Task: estimate the GGA-PBE result for HfWC (P3m1).
Answer: atomic volume 14 Å³/atom

Q: What does DFT-LDA give for Heusler ScPd2Al?
A: The atomic volume is 15 Å³/atom.

Task: estimate the r²SCAN result for RuTi2C2N (P-3m1).
Answer: atomic volume 10 Å³/atom

Task: estimate the rev-vdW-DF2 result for face-centered cubic Ir.
Answer: atomic volume 14 Å³/atom
Experiment gives Ir (Fm-3m) a volume of 14.15 Å³/atom (diffraction).

Task: estimate the GGA-PBE result for rock-salt PbS.
Answer: atomic volume 27 Å³/atom
In the lab, it shows a volume of 25.86 Å³/atom (120 K, diffraction).

Q: What does DFT-LDA give for zinc-blende AlP?
A: The atomic volume is 20 Å³/atom.

Q: What does GFN1-xTB (tight binding) give for ordered Ge0.375Si0.625 (P-4m2)?
A: The atomic volume is 23 Å³/atom.

Q: What does r²SCAN give for β-Sn (I41/amd)?
A: The atomic volume is 28 Å³/atom.
In the lab, it shows a volume of 27.05 Å³/atom (diffraction).